Simulation summary

| Compound | Symmetry | Case | observed | Theory | Remark | Result |
|---|---|---|---|---|---|---|
| Sr6SbP5 | P31m | - | - | r2SCAN+D3(BJ) | doubtful: it includes the strain energy of another functional's geometry | energy of formation -1.22 eV/atom |
| rhombohedral Ag3Cu2NiBi2 | R3m | - | - | DFT-PBEsol | - | energy of formation 0.20 eV/atom |
| tetragonal W2Ir4CuNi | P4/nmm | +3% equibiaxial strain in (001) | - | DFT-r2SCAN | - | lattice constant a 4.008 Å; lattice constant c 14.20 Å; density 18.32 g/cm³; mean distance to the nearest neighbour 2.675 Å; shortest distance from Ni to its first shell of neighbours 2.675 Å; longest distance from Ni to its first shell of neighbours 2.834 Å |
| orthorhombic Co2Ni2Cu3 | Imm2 | - | - | DFT-r2SCAN | - | longest distance from Cu to its first shell of neighbours 2.531 Å |
| HfTiZr2Ta4Ge4 | P4mm | +2% uniaxial strain along [100] | - | DFT-r2SCAN | - | density of states within about 0.4 eV of the Fermi level 0.492 states/eV per atom; energy relative to the unstrained cell 1.450 meV/atom; uniaxial stress, positive in tension 1.498 GPa |
| orthorhombic CdHgZn2S4 | Fmm2 | - | - | Stillinger-Weber (force field) | - | energy relative to the I-4 order 5.792 meV/atom |
| cubic Zr6PdGa | Pm-3 | - | - | DFT-r2SCAN | - | volume 20.5 Å³/atom |
| trigonal IrCo4Ag | P3m1 | - | - | MACE-MPA-0 (machine-learned potential) | - | shear modulus (Hill average) 73.84 GPa; Young's modulus (Hill average) 196.7 GPa; elastic constant C11 353.4 GPa; elastic constant C12 171.2 GPa; elastic constant C13 105.5 GPa; elastic constant C33 303.9 GPa |
| rhombohedral CoIr2Pd3 | R32 | - | - | DFT-r2SCAN | - | net moment 0.70 μB/atom |
| tetragonal BaZrN2 | P4/nmm | +3% strain applied along the [001] axis | - | DFT-PBEsol | - | mean electron mass 0.27 m_e |
| monoclinic Cu2GeS3 | Cc | shear strain of +3.38% between the [001] and [010] directions | unstrained Cu2GeS3 (Cc): band gap 1.65 eV (powder, 295 K, quantum-efficiency edge) | DFT (LDA) | - | calculated band gap 0.21 eV |
| cubic C4H12Br4FeP | F-43m | -1% equibiaxial strain in (001) | - | r2SCAN+rVV10 | - | net moment 0.23 μB/atom |
| Zn2LaBiO6 | R-3 | +5.4% shear strain between [11-20] and [1-100] | - | DFT-r2SCAN | - | energy relative to the unstrained cell 7.524 meV/atom; shear stress 3.132 GPa |
| ST12 Ge | - | +1% equibiaxial strain in (001) | - | MACE-MPA-0 (machine-learned potential) | - | energy relative to the unstrained cell 1.909 meV/atom; mean in-plane stress, positive in tension 1.376 GPa |
| tetragonal MgCdRh8Zn4Si2 | I4/mmm | - | - | DFT-r2SCAN | - | volume 13.6 Å³/atom |
| trigonal ordered VS0.8Se1.2 | P3m1 | -1.2% strain applied along the [1-100] axis | - | HSE06+D3(BJ) | - | calculated band gap 0.00 eV |
| monoclinic CrAu5 | C2/m | - | - | DFT-r2SCAN | - | lattice constant a 5.057 Å; lattice constant b 8.636 Å; lattice constant c 5.025 Å; density 16.65 g/cm³; mean distance to the nearest neighbour 2.858 Å; β of the conventional cell 109.6 ° |
| trigonal La2Pd6In | P-3m1 | - | - | DFT-HSE06 | - | bulk modulus 98 GPa |
| tetragonal Hf3V2C3N2 | I4/mmm | - | - | DFT (LDA) | - | density of states within about 0.2 eV of the Fermi level 0.493 states/eV per atom |
| tetragonal PtRhNiAl3 | P4mm | +1.2% strain applied along the [110] axis | - | HISS+SOC | - | volume 13.0 Å³/atom |
| cubic In4Sn4Bi3Sb | P-43m | - | - | BEEF-vdW | doubtful | density of states within about 0.4 eV of the Fermi level 0.306 states/eV per atom |
| monoclinic CsAgS3 | C2/c | -1% equibiaxial strain in (001) | - | evGW0@r2SCAN | - | calculated band gap 3.19 eV |
| cubic RhCo7 | Fm-3m | - | - | MACE-MPA-0 (machine-learned potential) | - | energy of formation 0.04 eV/atom |
| 4H-ZnS | - | -1% strain applied along the [0001] axis | - | Stillinger-Weber (force field) | - | energy relative to the unstrained cell 0.407 meV/atom; uniaxial stress, positive in tension -0.675 GPa |